Task: estimate the HSE06+D3 result for AuPO2 (Pm).
Answer: cell length a 4.369 angstrom, cell length b 2.741 angstrom, c-axis lattice parameter 5.263 angstrom, D_calc 6.963 g/cm³, average nearest-neighbour interatomic distance 1.688 angstrom and lattice parameter β (conventional cell) 100.5 deg

Task: estimate the r²SCAN result for hexagonal YSi₂.
Answer: cell length a 4.081 angstrom, c-axis lattice parameter 3.981 angstrom, D_calc 4.195 g/cm³, average nearest-neighbour interatomic distance 2.599 angstrom and average nearest-neighbor distance around Si (CN = 3) 2.356 angstrom
In the lab, YSi2 (P6/mmm) shows a = 3.83, c = 4.14 Å (diffraction) and a density of 4.265 g/cm³ (hexagonal, X-ray).